rhombohedral C₅MoSi₃W (R3m) | PBEsol | theoretical band gap: 0.0 eV
RbKCu4Cl4I2 (Pm), +4.5% biaxial strain in the (100) plane | HSE06 | theoretical band gap: 3.4 eV
orthorhombic AtBr₂Cl (Cmc2₁) | HISS+SOC | theoretical band gap: 2.5 eV
MgHg2ZnSe4 (Ama2) | r2SCANh | theoretical band gap: 1.3 eV
PbS (Cmcm) | r2SCAN+rVV10 | theoretical band gap: 1.3 eV [experimental value: PbS (phase not stated): band gap 0.41 eV (direct, bulk)]
orthorhombic In₅La₄S₁₃ (Pbam) | LDA | theoretical band gap: 0.0 eV
cubic Au₇W (Fm3̄m) | PBEsol | theoretical band gap: 0.0 eV
tetragonal Al₂MgSiZn (I4mm), uniaxial strain ∥ [110]: +3%, transverse dimensions constant | HSE06 | theoretical band gap: 0.0 eV
Sc2In3BN6 (P3m1) | HSE06 | theoretical band gap: 1.6 eV
monoclinic CN₂Na₂ (C2/m), ε_biax = +2% in the (001) plane, all other strains zero | HSE06 | theoretical band gap: 4.1 eV
BaLa2O4 (Cmcm), +1.5% uniaxial strain along [100], other dimensions held | PBEsol | theoretical band gap: 2.6 eV
Lu2InGaC2O2 (P3m1) | HSE06 | theoretical band gap: 2.1 eV
α-PbO2-type O₂Sn | HSE06 (remark: doubtful: two programs disagree under PBEsol) | theoretical band gap: 3.2 eV [experimental value: O2Sn (Pbcn): band gap 3.74 eV (film, optical transmission)]
orthorhombic PdPt₂Ta (Pmmn) | PBEsol | theoretical band gap: 0.0 eV
Nb2CrMo (P4/mmm) | HSE06 | theoretical band gap: 0.0 eV
monoclinic Hf₂InTe₄ (P2/m), +2% [010] uniaxial strain | SCAN+rVV10 | theoretical band gap: 0.0 eV
LiNbO3-type LiO₃Ta, -1% [11̄00] uniaxial strain | r2SCAN0 | theoretical band gap: 6.4 eV [experimental value: unstrained LiO3Ta (R3c): band gap 4.7 eV]
tetragonal HfO₁₀V₂W (P4), pressurized to 2.5 GPa | HSE06 | theoretical band gap: 2.4 eV
triclinic Ni₂PdPtSi₄ (P1), 67% unlike-species pairs, P1 ordering | HSE06 | theoretical band gap: 0.0 eV
TiAl3-type InPd₃ (I4/mmm), shear strain of +3.6% between the [100] and [001] directions | HSE06 | theoretical band gap: 0.0 eV
cubic Al₄CdCoO₈ (F4̄3m), same cell size and shape as CoCuAl₄O₈ | r2SCAN+rVV10 | theoretical band gap: 2.2 eV
orthorhombic Fe₃MnNi₈ (Fmmm), shear strain of +3% between the [001] and [010] directions | PBEsol | theoretical band gap: 0.0 eV
triclinic C₁₄N₂H₆SeS (P1), pressurized to 4.5 GPa | HSE06+D3(BJ) | theoretical band gap: 2.0 eV
Rb2LaInO4 (P2/m), on the lattice of Rb2LaYO4 | vdW-DF-cx | theoretical band gap: 1.6 eV
hexagonal MoSe₂ (P6̄m2), pressurized to 2 GPa | HSE06+D3 | theoretical band gap: 1.3 eV [experimental value: MoSe2 (P63/mmc): band gap 1.1 eV (n-type)]
tetragonal Cu₂NiSn (P4/mmm), uniaxial strain ∥ [110]: -4.5%, transverse dimensions constant | rMS-RPBEl | theoretical band gap: 0.0 eV
trigonal ClH₂I₃ScY (P3m1) | HSE06+D3 | theoretical band gap: 3.0 eV
orthorhombic Cl₆NO₂Sb (Cmmm) | r2SCAN50 | theoretical band gap: 5.2 eV
Sc2GeSe (Pmmn) | PBEsol | theoretical band gap: 0.0 eV
matlockite-type BaFI | HSE06 | theoretical band gap: 4.9 eV
cubic Co₇Ge (Fm3̄m) | SCAN+rVV10 | theoretical band gap: 0.0 eV
trigonal AlAsGa₅N₅ (P3m1), pressurized to 12 GPa | r²SCAN | theoretical band gap: 0.0 eV